[PBEsol] PtTe (R-3m), Bi(Pt), on 1 of 14 sublattice sites: cell parameter a = 4.007 Å, c lattice constant = 19.77 Å, mean distance between the dopant and its 6 nearest neighbours = 2.922 Å, ΔV_atom/V_atom = 1.859 %
[PBE+D3(BJ)] ZrHf2Se5Te (P3m1): cell parameter a = 3.740 Å, c lattice constant = 18.51 Å
[PBE+D3(BJ)] hafnium ditelluride (P-3m1), at a (0001) biaxial strain of -2%: cell parameter a = 3.811 Å, c lattice constant = 6.645 Å; vs lab value: unstrained HfTe2 (P-3m1): a = 3.951, c = 6.658 Å
[PBEsol] pyrite-type ruthenium ditelluride, Bi(Ru), on 1 of 8 sublattice sites: cell parameter a = 6.493 Å, mean distance between the dopant and its 6 nearest neighbours = 2.968 Å, ΔV_atom/V_atom = 6.371 %
[PBEsol] PbSi2Ge3 (Imm2), As(Ge) (next to 2 Pb and 2 Si), 3.7% As substitution: cell parameter a = 4.063 Å, lattice constant b = 12.24 Å, c lattice constant = 5.827 Å, mean distance between the dopant and its 4 nearest neighbours = 2.586 Å, ΔV_atom/V_atom = 0.178 %
[PBEsol] lithium barium fluoride (Pm-3m), Zn(Li), on 1 of 8 sublattice sites: cell parameter a = 3.991 Å, mean distance between the dopant and its 6 nearest neighbours = 2.022 Å, ΔV_atom/V_atom = 2.799 %
[PBE] Al2Ga2GeO8 (C2/m), Cd(Ga), on 1 of 4 sublattice sites: cell parameter a = 12.65 Å, lattice constant b = 3.027 Å, c lattice constant = 9.532 Å, mean distance between the dopant and its 6 nearest neighbours = 2.221 Å, ΔV_atom/V_atom = 4.751 %
[PBEsol] Hf2Si3C5 (P3m1), P(C) (site 5 of 5), on 1 of 15 sublattice sites: cell parameter a = 3.290 Å, c lattice constant = 13.78 Å, mean distance between the dopant and its 4 nearest neighbours = 2.269 Å, ΔV_atom/V_atom = 3.385 %